Q: What does r2SCAN give for Rb₃Ag₃As₂ [R3̄m, no. 166]?
A: The magnetic moment is 0.00 μB/atom.

Q: What does r2SCAN give for Ba₄Mo₁₃O₁₄N₇ [P4/mmm, no. 123] (ISPIN = 1)?
A: The formation energy is -1.73 eV/atom.

Task: estimate the PBE result for La3Ta2N6 [I4/mmm].
Answer: shear modulus 82.6 GPa and Young's modulus 212 GPa

Task: estimate the r2SCAN result for K8Cu3O8 [C2/m].
Answer: density 2.73 g/cm³, energy above competing phases 87 meV/atom and cohesive energy 3.29 eV/atom

Q: What does r2SCAN+U give for Li2FeSiO4 [Pmn21]?
A: The largest atomic moment is 3.34 μB, the magnetisation is 0.00 T and the lead of parallel spins over the best other order is -4 meV per magnetic atom.

Q: What does a Pourbaix diagram (r2SCAN+U, with tabulated energies of ions and oxides) give for NiSnO₃ [R3̄, no. 148]?
A: The largest share of its atoms other than O and H that dissolve or leave as gas at pH 0 from 1.23 to 1.8 V is 50 %, the volume of the solids with oxygen that it turns into where it is least stable at pH 0 from 1.23 to 1.8 V, over its own is 0.7 and the largest driving force to decompose in water at pH 0 from 1.23 to 1.8 V is 0.27 eV per atom.

Q: What does r2SCAN give for Li₂Ba [Imma, no. 74]?
A: The volume is 37.1 Å³/atom.

Task: estimate the r2SCAN+D3 result for EuTeS₃ [P2₁/m, no. 11].
Answer: theoretical band gap 0.00 eV